Compound, Symmetry, System, Functional, Remark, Result, measured
FePtNi2, No. 119, "(100) face, 5.4 Å thick film", r²SCAN, -, surface energy 2.44 J/m², -
CaCo2P2, No. 129, "(100) face, 3.8 Å thick film", PBEsol, -, surface energy 1.30 J/m², -
wolframite-type magnesium molybdate, -, "Te at the Mo position, 12.5% Te doping", r²SCAN, -, calculated widest gap near the Fermi level 2.929 eV; calculated gap between filled and empty levels 2.929 eV, "MgMoO4 (C2/m): optical gap 4.97 eV (the energy at which the edge's Urbach tails converge, from 100 to 500 K, by optical absorption, on a single crystal)"
CaGa4, No. 139, "Sr at the Ca position, sublattice concentration 1/9", BEEF-vdW, -, density of states within about 0.4 eV of the Fermi level 0.254 states/eV per atom, -
Ga7P3As3Sb, No. 44, "Fe at the Ga position (site 7 of 7), sublattice concentration 1/14", r²SCAN, -, lattice constant a 3.994 Å; lattice constant b 3.982 Å; lattice constant c 39.43 Å; mean distance from the doped site to its 4 nearest neighbours 2.395 Å; change in volume per atom -0.139 %, -
Nb2MoCo, No. 225, "(110) face, 6.6 Å thick film", PBEsol, -, surface energy 2.62 J/m², -
MgNiSi, No. 62, "(010) face, 7.9 Å thick film", HSE12s, doubtful: it includes the strain energy of another functional's geometry, surface energy 1.47 J/m², -
TiBr2I, No. 40, "neutral Ti on the I site, supercell of 32 atoms", optB88-vdW, -, density of states within about 0.4 eV of the Fermi level 0.791 states/eV per atom; spin polarisation near the Fermi level 23.11 %; largest spin moment on one atom 0.574 μB, -
Mo3Ir, Pm-3n, "Ta substituting for Mo, 4.17% Ta", HSE06, "doubtful: the cells may differ in a second way, such as a distortion that only some of them made, so their differences needn't come from the stated change", density of states within about 0.4 eV of the Fermi level 0.782 states/eV per atom, -
Lu2ZrO5, No. 63, "(001) face, 5.4 Å thick film", HSE06, -, calculated smallest direct gap 4.282 eV, -
Hf3Zr3AuSb2, No. 189, "(10-10) face, 20.0 Å thick film", r²SCAN, -, density of states within about 0.2 eV of the Fermi level 0.820 states/eV per atom, -
TaMoW2B2, No. 65, -, PBEsol, -, volume 12.4 Å³ per atom, -
CaYCu2Ga4, No. 38, -, r²SCAN, -, formation energy -0.50 eV per atom, -
Y3Ga2SnGe, No. 8, -, AM05, doubtful: it includes the strain energy of another functional's geometry, formation energy -0.76 eV per atom, -
AgCrTiS4, No. 10, "Cd at the Cr position, sublattice concentration 1/4", r²SCAN, -, substitution energy 2.57 eV, -
YNi4SnAl2, No. 12, -, r²SCAN, -, calculated band gap 0.00 eV, -
LaBrI2, -, sheet, PBEsol, -, electron affinity 3.73 eV, -
CaPd6Sn6, C2/m, "In substituting for Sn (site 2 of 3), 1 in 12", LDA, doubtful: it includes the strain energy of another functional's geometry, substitution energy -0.07 eV, -
Pd5CuAs, No. 123, -, HSE06, -, density of states within about 0.4 eV of the Fermi level 0.344 states/eV per atom, -
CoRhSb4, No. 7, -, PET-OMat-S (machine-learned potential), -, bulk modulus 101 GPa, -
Ti2AlC MAX phase, -, "S at the C position, sublattice concentration 1/8", HSE03, -, density of states within about 0.4 eV of the Fermi level 0.351 states/eV per atom, -
AuAgC4N4, No. 13, "Hg at the Ag position, sublattice concentration 1/4", rev-vdW-DF2, -, net spin moment of the cell 1.001 μB; largest spin moment on one atom 0.398 μB, -
Mg2CdTe3, No. 9, "P at the Te position (site 1 of 3), sublattice concentration 1/18", r²SCAN, -, lattice constant a 7.893 Å; lattice constant b 13.71 Å; lattice constant c 7.920 Å; mean distance from the doped site to its 4 nearest neighbours 2.509 Å; change in volume per atom -1.707 %, -
hexagonal iron germanide, -, "Ru at the Fe position, sublattice concentration 1/18", r²SCAN, -, density of states within about 0.4 eV of the Fermi level 0.562 states/eV per atom; spin polarisation near the Fermi level -9.29 %; net spin moment of the cell 38.24 μB; largest spin moment on one atom 2.478 μB, -
CdZnTe2, No. 26, "(010) face, 7.7 Å thick film", LDA, -, electron affinity 3.93 eV, -
MgBeCd4Zn2Te8, Cm, -, MACE-MPA-0 (machine-learned potential), -, volume 32.8 Å³ per atom, -
Ti4MoN4, No. 87, "(001) face, 8.4 Å thick film", HISS, -, density of states within about 0.2 eV of the Fermi level 0.350 states/eV per atom, -
Zr4TiN5, No. 166, "Hf at the Zr position (site 2 of 2), 8.33% Hf doping", r²SCAN, -, lattice constant a 3.199 Å; lattice constant c 39.07 Å; mean distance from the doped site to its 6 nearest neighbours 2.232 Å; change in volume per atom -0.299 %, -
Ti4SiC2S, No. 187, "neutral Si vacancy, vs. pure elements, 32 atoms/cell", HSE06, doubtful: it includes the strain energy of another functional's geometry, formation energy 2.15 eV, -
KMnF3, I4/mcm, -, PBEsol, not the ground state, largest spin moment on one atom 4.563 μB; magnetocrystalline anisotropy (positive for an easy axis) 0.000 meV/atom; magnetocrystalline anisotropy per volume (positive for an easy axis) -0.005 MJ/m³; orbital moment of the most magnetic element 0.000 μB, "KMnF3 (Pnma): ordered moment 4.8 μB (for Mn, give or take 0.2, at 10 K, by neutron diffraction, on a powder)"
LuScV2O8, No. 82, -, HSE06, doubtful, hole mass (harmonic mean over directions) 2.013 m_e, -
Sr4AgAu3Bi4, P-43m, -, HSE06, doubtful, density of states within about 0.4 eV of the Fermi level 0.068 states/eV per atom, -